Simulation summary

At the revM11 level, Sn$_2$HgSe$_3$ (C2/c) (remark: doubtful) shows a theoretical widest gap near the Fermi level of 4.948 eV and a theoretical gap between filled and empty levels of 4.948 eV.
At the DSH level, a neutral interstitial He atom in CuSeO$_4$ (C2/c) (36-site supercell) shows a theoretical widest gap near the Fermi level of 6.521 eV, a theoretical gap between filled and empty levels of 6.521 eV, a net spin moment of the cell of 6 μB and a largest spin moment on one atom of 0.883 μB.
At the PBEsol level, substitutional I on the Te site in KYTe$_2$ (R$\bar{3}$m) (1 of 14 replaced) shows a theoretical widest gap near the Fermi level of 1.240 eV and a theoretical gap between filled and empty levels of 0.000 eV.
At the HISS level, a neutral Al-on-Sb antisite defect in ordered In$_{0.75}$Al$_{0.25}$P$_{0.75}$Sb$_{0.25}$ (Pm) (32-site supercell) (remark: doubtful: the k-points may have missed a band edge, or a crossing of bands) shows a theoretical widest gap near the Fermi level of 0.676 eV and a theoretical gap between filled and empty levels of 0.676 eV.
At the LDA level, a neutral Sn-site vacancy in MgSc$_2$SnN$_4$ (Pmm2) (32-site supercell) (remark: doubtful: the moment doesn't fit the electron count, so bands are partly filled on this k-mesh) shows a theoretical widest gap near the Fermi level of 1.315 eV and a theoretical gap between filled and empty levels of 0.000 eV.
Measurements on CdZn3Se4 (alloy, F-43m) find a band gap of 2.46 eV (film, 15 K, photoluminescence). At the HSE06 level, a neutral Zn-on-Cd antisite in CdZn3Se4 (Pmm2) (32-atom cell) shows a theoretical widest gap near the Fermi level of 2.091 eV and a theoretical gap between filled and empty levels of 2.091 eV.
According to DD-r²SCANH, a neutral S-site vacancy (next to 2 Al, 1 Cd and 1 Cu) in CuCdAlS$_3$ (Cm) (36-site supercell) has a theoretical widest gap near the Fermi level of 1.720 eV and a theoretical gap between filled and empty levels of 1.720 eV.
At the HISS level, substitutional Pt on the Li site in NaLi$_2$AsO$_4$ (Pmn2$_1$) (12.5% Pt substitution) shows a theoretical widest gap near the Fermi level of 3.299 eV, a theoretical gap between filled and empty levels of 3.299 eV, a net spin moment of the cell of 1 μB and a largest spin moment on one atom of 0.558 μB.
When undoped Gd2Sn2O7 (Fd-3m) is measured, the band gap is 4.9 eV (experimental value quoted from Pei et al.). At the HSE06 level, substitutional Si on the O site (next to 4 Gd) in Gd$_2$Sn$_2$O$_7$ (Fd$\bar{3}$m) (1 of 28 replaced) shows a theoretical widest gap near the Fermi level of 1.259 eV, a theoretical gap between filled and empty levels of 1.230 eV, a net spin moment of the cell of 58 μB and a largest spin moment on one atom of 6.952 μB.
According to HSE06, a neutral Sc-on-Sr antisite defect in SrScCuSeTe$_2$ (Cmcm) (36-site supercell) has a theoretical widest gap near the Fermi level of 0.778 eV and a theoretical gap between filled and empty levels of 0.000 eV.
At the HSE06 level, Cs$_2$PdSeTe (Cm) shows a theoretical widest gap near the Fermi level of 1.601 eV and a theoretical gap between filled and empty levels of 1.601 eV.
At the HSE06 level, substitutional Se on the N site in Al$_6$C$_3$N$_2$ (R$\bar{3}$m) (1 of 8 replaced) shows a theoretical widest gap near the Fermi level of 0.472 eV and a theoretical gap between filled and empty levels of 0.000 eV.
At the PBEsol level, substitutional O on the N site (site 3 of 7) in Y$_2$Sc$_3$In$_2$N$_7$ (R3m) (1 of 21 replaced) (remark: doubtful: it relaxed to a cell whose proportions differ from the given one's by over 8%) shows a theoretical widest gap near the Fermi level of 0.682 eV and a theoretical gap between filled and empty levels of 0.000 eV.
In experiments on undoped Cu3V2O8 (P-1), the band gap is 2.18 eV (powder, diffuse reflectance). At the r2SCAN level, substitutional Hf on the vanadium site in Cu$_3$V$_2$O$_8$ (P$\bar{1}$) (1 of 4 replaced) (remark: doubtful) shows a theoretical widest gap near the Fermi level of 0.631 eV.
At the HSEsol level, a free-standing 2D crystal of TiSn$_3$S$_2$Se$_6$ shows a theoretical widest gap near the Fermi level of 0.739 eV and a theoretical gap between filled and empty levels of 0.739 eV.
According to r2SCAN, CdAlSbTe (R3m) has a theoretical widest gap near the Fermi level of 1.446 eV and a theoretical gap between filled and empty levels of 1.446 eV.
Measurements on SrS2 (C2/c) find a band gap of 2.47 eV (nanostructure, diffuse reflectance). At the LDA level, SrS2 (C2/c) shows a theoretical widest gap near the Fermi level of 1.329 eV and a theoretical gap between filled and empty levels of 1.329 eV.
According to HSE06, GeSb$_2$SeTe$_3$ (Cm) has a theoretical widest gap near the Fermi level of 0.386 eV and a theoretical gap between filled and empty levels of 0.386 eV.
According to HSE06, Cs substituting for Rb in Rb2PdI6 (Fm-3m) (1 in 8) has a theoretical widest gap near the Fermi level of 0.728 eV and a theoretical gap between filled and empty levels of 0.728 eV.
According to DD-r²SCANH, substitutional In on the Al site (site 4 of 5) in GaAl$_5$P$_3$Sb$_3$ (Pm) (1 of 20 replaced) has a theoretical widest gap near the Fermi level of 1.241 eV and a theoretical gap between filled and empty levels of 1.241 eV.
According to HSE06@PBE, ordered MoSe$_{0.75}$Te$_{1.25}$ (Pm) has a theoretical widest gap near the Fermi level of 1.023 eV and a theoretical gap between filled and empty levels of 1.023 eV.
When undoped CuGaTe2 (chalcopyrite, I-42d) is measured, the band gap is 1.23 eV. According to HSE06, substitutional As on the Ga site in chalcopyrite CuGaTe$_2$ (I$\bar{4}$2d) (10% As substitution) (remark: doubtful) has a theoretical widest gap near the Fermi level of 1.251 eV and a theoretical gap between filled and empty levels of 1.251 eV.
At the HSE06 level, substitutional Al on the Cd site (site 4 of 4) in MgCd$_2$S$_3$ (P3m1) (1 of 12 replaced) shows a theoretical widest gap near the Fermi level of 2.238 eV and a theoretical gap between filled and empty levels of 0.000 eV.
As measured, undoped NiF2 (P42/mnm) has a band gap of 9.0 eV. According to LDA, substitutional Sb on the Ni site in rutile-type NiF$_2$ (1 of 8 replaced) (remark: doubtful: the moment doesn't fit the electron count, so bands are partly filled on this k-mesh) has a theoretical widest gap near the Fermi level of 0.632 eV and a theoretical gap between filled and empty levels of 0.000 eV.